HfNb5C3N3 (space group Cm) was studied in r2SCAN meta-GGA, where its calculated density equals 8.899 g/cm3, its mean nearest-neighbor separation equals 2.186 angstrom, its lattice parameter a equals 13.83 angstrom, its lattice parameter b equals 3.153 angstrom, its cell parameter along the c axis equals 6.343 angstrom and its β (conventional cell) equals 103.3 deg.

SnPbSe3 (space group No. 160) was studied in PET-OMat-S (machine-learned potential) (remark: doubtful: it includes the strain energy of another functional's geometry), where its ΔEf equals -0.36 eV/atom.

AlScLa2O6 (space group No. 123) was studied in DFT (PBE) (remark: doubtful: it includes the strain energy of another functional's geometry), where its ΔEf equals -3.38 eV/atom.

ordered SnSSe0.5Te0.5 (space group No. 156) (P3m1 order with 40% unlike pairs) was studied in PBE+D3(BJ), where its lattice parameter a equals 3.801 angstrom, its cell parameter along the c axis equals 11.99 angstrom, its calculated density equals 5.625 g/cm3 and its mean nearest-neighbor separation equals 2.695 angstrom.

HfSSe (space group No. 156) (+0.5% biaxial strain in the (0001) plane) was studied in PBE+D3(BJ), where its E(ε) − E(0) equals 0.488 meV per atom and its average of the two in-plane principal stresses (tension taken as positive) equals 0.760 GPa.

Within PBE+U, NiMgB3O7 (space group No. 67) is found to have a magnetic moment per atom of 0.08 μB per atom.

Within rev-vdW-DF2, WTe3O12 (space group No. 6) (on the lattice of WMo3O12) is found to have a mean nearest-neighbor separation of 1.880 angstrom and an average Te-site bond length (5 nearest neighbors) of 1.959 angstrom.

Within r2SCAN+rVV10, NiPtMn6N2 (space group No. 123) (+1.2% biaxial strain in the (001) plane) is found to have a D(E) averaged from about 0.2 eV below to about 0.2 eV above EF of 1.209 states/eV per atom, an E(ε) − E(0) of 6.112 meV per atom and an average of the two in-plane principal stresses (tension taken as positive) of 8.036 GPa.

Within DFT (PBE), ordered In0.8Ga0.2As0.4Sb0.6 (space group No. 160) is found to have a volume per atom of 32.6 Å^3/atom.

Ga2InScO6 (space group No. 146) was studied in DFT (PBEsol) (remark: without LO-TO splitting), where its highest Γ-point phonon frequency equals 642 cm^-1.

Sr3Sb4 (space group No. 43) was studied in r2SCAN meta-GGA, where its calculated density equals 5.039 g/cm3, its mean nearest-neighbor separation equals 3.096 angstrom, its lattice parameter a equals 16.12 angstrom, its lattice parameter b equals 19.14 angstrom, its cell parameter along the c axis equals 6.407 angstrom and its first-shell ⟨d⟩ at the Sb site equals 2.891 angstrom.

Within DFT (PBE), wurtzite AlP (space group P63mc) (on the lattice of GaP) is found to have a static dielectric constant ε0 of 10.5. Experiment gives unstrained AlP (zincblende, F-43m) a static permittivity of 9.8.

Within AM05, Ru3Si2 (space group No. 187) is found to have a ΔEf of -0.14 eV/atom.

delta-HfN was studied in MACE-MPA-0 (machine-learned potential), where its bulk modulus equals 283 GPa. Experimentally, it has a bulk modulus of 260 GPa.

Within PET-OMat-S (machine-learned potential), Sb2TiScO6 (space group No. 25) is found to have a volume per atom of 14.1 Å^3/atom.

Within AM05, L12 Fe3Ni (space group Pm-3m) (at 3 GPa) is found to have a theoretical band gap of 0.00 eV.

stannite-type SnZnCu2Se4 (+1.5% biaxial strain in the (100) plane, other dimensions held) was studied in DFT (PBE), where its E(ε) − E(0) equals 3.931 meV per atom and its average of the two in-plane principal stresses (tension taken as positive) equals 1.700 GPa.

HfO2 (space group No. 137) was studied in GW (G₀W₀@PBE), where its theoretical band gap equals 6.34 eV. In the lab, HfO2 (monoclinic, P21/c) shows a band gap of 5.7 eV.

Within DFT (PBEsol), ordered Sc0.5In0.25Al0.25N (space group No. 119) (+1.6% biaxial strain in the (100) plane) is found to have a cell parameter along the c axis of 8.883 angstrom, a calculated density of 5.343 g/cm3, a mean nearest-neighbor separation of 2.146 angstrom, a minimum distance from In to its nearest neighbors of 2.217 angstrom, a maximum first-shell bond length around indium of 2.282 angstrom and a strain component in the direction normal to (100) of -1.222 %.

YB6 (space group No. 221) was studied in r2SCAN meta-GGA, where its lowest ω_opt(Γ) (< 0 if imaginary) equals 116.2 cm^-1.

Within PBE+U, V2MnBa2O9 (space group No. 4) is found to have a lattice parameter a of 8.727 angstrom, a lattice parameter b of 5.845 angstrom, a cell parameter along the c axis of 9.453 angstrom and a β (conventional cell) of 115.6 deg.

FeCoNi2 (space group R3m) was studied in r2SCAN+rVV10 (remark: doubtful: it includes the strain energy of another functional's geometry), where its ΔEf equals 0.00 eV/atom.

Within DFT-LDA, Co2Mg (space group No. 194) (spins ferromagnetic) is found to have a ΔEf of -0.01 eV/atom.

Within DFT (PBE), AlNaSi (space group No. 129) (-0.5% biaxial strain in the (110) plane) is found to have a volume per atom of 20.8 Å^3/atom. Measurements on unstrained AlNaSi (P4/nmm) find a volume of 21.03 Å³/atom (diffraction).